Calculated properties

Crystal & Symmetry & System & experimental value & Theory & Remark & Enthalpy of formation [eV per atom] \\
\hline
Li$_{2}$SnI$_{4}$ & P1 & ordered P1 structure with 62% unlike-atom pairs & - & GGA-PBEsol & - & -1.07 \\
ZnAl$_{4}$Sb$_{4}$Te & R3m & - & - & GGA-PBEsol & - & -0.16 \\
PbSi$_{7}$C$_{2}$ & Cm & - & - & r²SCAN & - & 0.33 \\
Nb$_{4}$ZnSnC$_{2}$ & P$\bar{6}$m2 & - & - & r²SCAN & - & -0.48 \\
C$_{6}$H$_{6}$IP & P2$_{1}$/m & - & - & r2SCAN+D3(BJ) & - & 0.00 \\
ordered Si$_{0.125}$Ge$_{0.875}$ & Cm & - & - & AM05 & - & 0.02 \\
Nb2WReTe8 & Pmm2 & - & - & GGA-PBEsol & doubtful: it includes the strain energy of another functional's geometry & -0.12 \\
Au$_{8}$In$_{3}$Sn & R3m & - & - & optB88-vdW & doubtful: it includes the strain energy of another functional's geometry & -0.03 \\
ordered GaAs$_{0.4}$Sb$_{0.6}$ & I$\bar{4}$m2 & - & - & r²SCAN & - & -0.29 \\
RuCo$_{5}$Cu$_{2}$ & P$\bar{6}$m2 & - & - & PET-OMat-S (machine-learned potential) & - & 0.13 \\
CaAuBi & P6$_{3}$/mmc & - & - & SCAN & - & -0.78 \\
Ba$_{2}$Sr$_{2}$SnS$_{5}$ & P1 & ordered P1 structure with 44% unlike-atom pairs & - & r²SCAN & doubtful: it includes the strain energy of another functional's geometry & -2.02 \\
Y5P4Sb & R-3m & - & - & r²SCAN & - & -1.77 \\
V$_{4}$NiGaC$_{2}$ & P$\bar{6}$m2 & - & - & GGA-PBEsol & - & -0.48 \\
LuZrSi$_{2}$ & Amm2 & - & - & GGA-PBEsol & - & -0.92 \\
Pd$_{3}$Cu$_{3}$Ga$_{2}$ & Pmmm & - & - & PET-OMat-S (machine-learned potential) & - & -0.37 \\
Be$_{12}$Ta & I4/mmm & - & - & r²SCAN & - & -0.15 \\
Ag2CuAu9 & C2/m & - & - & optB86b-vdW & doubtful: it includes the strain energy of another functional's geometry & -0.03 \\
D019 trititanium aluminide & - & - & formation enthalpy -100 kJ/mol & r2SCAN+rVV10 & - & -0.31 \\
Cu$_{4}$In$_{3}$Sn$_{3}$Sb$_{2}$ & R3m & - & - & MS1 & doubtful: it includes the strain energy of another functional's geometry & -0.03 \\
ordered Mg$_{0.4}$Hg$_{0.6}$Te & I$\bar{4}$m2 & - & - & GGA-PBEsol & - & -0.40 \\
Hf$_{2}$FeN & R$\bar{3}$m & - & - & LDA & doubtful: it includes the strain energy of another functional's geometry & -1.09 \\
Ta$_{5}$WNb$_{6}$ & Immm & - & - & r2SCAN+rVV10 & - & 0.00 \\
Ag$_{3}$ClI$_{2}$ & Imm2 & - & - & HSE & doubtful: it includes the strain energy of another functional's geometry & -0.50 \\
BaAuRhP$_{2}$ & I$\bar{4}$m2 & - & - & HSE & doubtful: it includes the strain energy of another functional's geometry & -0.62 \\
ordered In$_{0.4}$Ga$_{0.6}$P$_{0.8}$Sb$_{0.2}$ & R3m & - & - & PET-MAD-S 1.6 (machine-learned potential) & - & -0.35 \\
HfPd$_{9}$Ga$_{2}$ & P4/mmm & - & - & GGA-PBEsol & - & -0.64 \\
SbS$_{3}$ & Cmcm & - & - & r2SCAN+D3(BJ) & - & -0.10 \\
C$_{16}$H$_{8}$Br$_{2}$As$_{2}$O$_{2}$ & P2$_{1}$/c & - & - & r2SCAN+D3(BJ) & doubtful: the cells may differ in a second way, such as a distortion that only some of them made, so their differences needn't come from the stated change & -0.04 \\
TaNb$_{2}$WC$_{4}$ & R3m & ordered R3m structure with 10% unlike-atom pairs & - & GGA-PBEsol & - & -0.44 \\
Sc$_{4}$Ir$_{3}$Pd & Cmmm & - & - & r²SCAN & - & -1.10 \\
TiZr2C2 & Immm & - & - & GAM & - & -0.19 \\